compound & space group & system & experimental value & functional & calculated electronic band gap [eV] \\
\hline
IrRh$_{2}$In$_{3}$ & Cmmm & - & - & HSE06 hybrid DFT & 0.00 \\
HfSeTe & P$\bar{3}$m1 & - & - & rev-vdW-DF2 & 0.00 \\
Co3PdNi6 & P21/m & (010) surface, 5.2 Å film & - & HISS & 0.00 \\
TaMoN$_{2}$ & P$\bar{6}$m2 & - & - & DFT (PBEsol) & 0.00 \\
WTa$_{2}$Ru$_{5}$ & Fmm2 & - & - & HISS & 0.00 \\
Ca2Ir2Al3 & C2/m & - & - & N12 & 0.00 \\
LiCl$_{2}$ & P$\bar{1}$ & (100) face, 17.5 Å thick film & - & WC & 2.62 \\
Y$_{6}$BS$_{5}$ & C2/m & (010) face, 11.6 Å thick film & - & HISS & 0.00 \\
KLiCu$_{2}$Br$_{4}$ & I222 & - & - & HSE12s & 3.68 \\
Cd5STe4 & Cm & (010) surface, 9.0 Å film & - & HSE06 hybrid DFT & 2.23 \\
Ba$_{2}$InO$_{3}$Br & P4/nmm & (100) face, 6.4 Å thick film & - & HSE06 hybrid DFT & 2.49 \\
SrMgPd & Pnma & (100) surface, 15.0 Å film & - & HSE06 hybrid DFT & 0.00 \\
Pb$_{4}$SnSe$_{4}$Te & Cm & (010) face, 8.7 Å thick film & bulk Pb4SnSe4Te (alloy, Fm-3m): band gap = 0.14 eV (300 K, handbook value) & SG4 & 0.91 \\
Ni$_{3}$PtPd$_{8}$Tl$_{4}$ & I4/mmm & - & - & PBEsol+DMFT & 0.00 \\
Ca$_{4}$RhAg$_{3}$ & R$\bar{3}$m & (10$\bar{1}$0) face, 7.3 Å thick film & - & HSEsol & 0.00 \\
NaLi$_{2}$AgI$_{4}$ & Aem2 & - & - & r2SCAN meta-GGA & 3.43 \\